Simulation summary

PET-OMAD-S (machine-learned potential) run on rhombohedral La4Sn3 [R-3] (remark: doubtful: it relaxed to a cell whose proportions differ from the given one's by over 8%) finished: elastic constant C44 = 19.42 GPa, Poisson's ratio (Hill average) = 0.350, longitudinal speed of sound in a polycrystal = 3.030 km/s, transverse speed of sound in a polycrystal = 1.455 km/s, elastic Debye temperature = 155.3 K
r2SCAN+rVV10 run on Lu [P63/mmc], -0.75% uniaxial strain along [11-20] finished: density of states within about 0.2 eV of the Fermi level = 1.647 states/eV per atom, mean Fermi velocity = 3.039 10⁵ m/s
TPSS run on tetragonal Hf2ZrPbO8 [P-42m] finished: energy of formation = -2.86 eV/atom
r2SCAN run on rhombohedral NiGaGe2O6 [R3] finished: energy of formation = -1.56 eV/atom
r2SCAN run on hexagonal KNbSe2 [P6_3/mmc] finished: computed smallest direct gap = 1.192 eV
PBEsol run on tetragonal WRhNi2 [I4/mmm], ε_biax = -1.5% in the (100) plane, all other strains zero finished: density of states within about 0.2 eV of the Fermi level = 0.681 states/eV per atom, mean Fermi velocity = 3.366 10⁵ m/s, energy relative to the unstrained cell = 10.99 meV/atom, mean in-plane stress, positive in tension = -9.919 GPa
PET-MAD-S 1.6 (machine-learned potential) run on cubic CuInSn [F-43m], +1% [100] uniaxial strain finished: volume = 21.4 Å³/atom
HSE06+D3(BJ) run on In3Te4 [R-3m], -0.8% uniaxial strain along [1-100] finished: computed band gap = 0.00 eV
r2SCAN run on Ta2Ir5Co [Amm2], -0.5% biaxial strain in the (001) plane finished: density of states within about 0.2 eV of the Fermi level = 0.439 states/eV per atom, energy relative to the unstrained cell = 1.579 meV/atom, mean in-plane stress, positive in tension = -3.426 GPa
rMS-RPBEl run on orthorhombic Fe3CoPtNi7 [Pmmm], under biaxial strain of +1% in the (001) plane finished: net moment = 1.33 μB/atom
GFN1-xTB (tight binding) run on rhombohedral Ti2V2C3 [R3m], under biaxial strain of +1% in the (0001) plane finished: energy relative to the unstrained cell = 2.762 meV/atom, mean in-plane stress, positive in tension = 3.099 GPa
PBEsol run on CoAu2Ni2 [I4mm], on the lattice of CoPd2Ni2 finished: mean distance to the nearest neighbour = 2.505 Å, mean distance from the Au site to its 12 nearest neighbours = 2.624 Å
r2SCAN run on tetragonal Nb3MoRu2 [P4/mmm], under biaxial strain of +1% in the (001) plane finished: strain normal to the (001) plane = -0.795 %
HSE06 run on trigonal Zn7HgSe7Te [P3m1], +2% [0001] uniaxial strain finished: volume = 24.9 Å³/atom
HSE06 run on trigonal Ge2Sn4Se5Te [P3m1] finished: computed band gap = 0.51 eV
LDA (VWN) run on trigonal HfNbS4 [P-3m1] finished: density of states within about 0.4 eV of the Fermi level = 0.359 states/eV per atom
N12 run on tetragonal Ti4Fe2IrRh [P4/mmm] finished: density of states within about 0.2 eV of the Fermi level = 0.822 states/eV per atom, spin polarisation near the Fermi level = 40.57 %, largest spin moment on one atom = 1.088 μB
mBJ run on CaMg5As4 [P-3m1] finished: mean electron mass = 0.44 m_e
WC run on tetragonal FeCuC5N6O [I4mm], under biaxial strain of +0.8% in the (110) plane finished: computed band gap = 0.91 eV
PBEsol run on orthorhombic calcium orthostannate [Pbam], under biaxial strain of -1.5% in the (001) plane finished: computed band gap = 2.92 eV; vs experiment: unstrained Ca2SnO4 (Pbam): band gap 5.05 eV
LDA run on orthorhombic carbon dioxide [Pbcn] finished: volume = 12.6 Å³/atom; vs experiment: CO2 (Pa-3): volume 14.82 Å³/atom (150 K, diffraction)
SCAN+rVV10 run on trigonal VMoSi3C5 [P3m1] finished: energy of formation = -0.02 eV/atom
HSE06 run on tetragonal KSrP [P4/nmm] finished: onset of strong absorption (10 per μm) = 2.672 eV, reflectance at 589 nm = 20.71 %, refractive index at 589 nm = 2.670, extinction coefficient at 589 nm = 0.025, refractive index at 193 nm = 1.049, extinction coefficient at 193 nm = 1.386
EAM (force field) run on tetragonal Pd5Au [P4/mmm] finished: lowest optical phonon at the zone centre (negative if imaginary) = 56.22 cm⁻¹